[PET-OMat-S (machine-learned potential)] hexagonal cesium arsenide (space group P6_3/mmc, No. 194) (remark: doubtful: it relaxed to a cell whose proportions differ from the given one's by over 8%): atomic volume = 55 Å3/atom; vs measured: Cs3As (P63cm): volume 46.77 Å³/atom (293 K, diffraction)
[LDA] InGa2As3 (space group Imm2): atomic volume = 24 Å3/atom
[WC] tetragonal ZrNbN2 (space group I4_1/amd, No. 141): atomic volume = 11 Å3/atom
[PET-OMAD-S (machine-learned potential)] orthorhombic Co3RuSi8 (space group Cmmm, No. 65), at 4 GPa: atomic volume = 13 Å3/atom
[PET-MAD-S 1.6+D3(BJ) (machine-learned potential)] gray selenium (Se), at 1.5 GPa: atomic volume = 25 Å3/atom; vs measured: Se (P3121) at ambient pressure: volume 26.10 Å³/atom (diffraction)
[PBE] T′-neodymium cuprate, -3% (001) biaxial strain: atomic volume = 13 Å3/atom; vs measured: unstrained Nd2CuO4 (I4/mmm): volume 13.45 Å³/atom (20 K, diffraction)
[r²SCAN+D3(BJ)] orthorhombic silicon diselenide, -0.5% (100) biaxial strain: atomic volume = 28 Å3/atom; vs measured: unstrained SiSe2 (Ibam): volume 28.25 Å³/atom (diffraction)
[MACE-MPA-0 (machine-learned potential)] SnSi3Ge4 (space group P-43m), -1% biaxial strain in the (001) plane: atomic volume = 23 Å3/atom
[PET-OMat-S (machine-learned potential)] monoclinic CoNiGeSi (space group P2_1, No. 4), -0.5% (100) biaxial strain: atomic volume = 12 Å3/atom
[SevenNet-0 (machine-learned potential)] wurtzite indium nitride, [0001] axis strained uniaxially by +2.4%: atomic volume = 16 Å3/atom; vs measured: unstrained InN (P63mc): volume 15.39 Å³/atom (diffraction)
[MACE-MPA-0 (machine-learned potential)] TiSiO4 (space group Cmmm), -1% uniaxial strain along [001]: atomic volume = 9 Å3/atom
[MACE-MPA-0+D3(BJ) (machine-learned potential)] monoclinic Y2ZrO5 (space group C2/c, No. 15), +2.25% (001) biaxial strain: atomic volume = 15 Å3/atom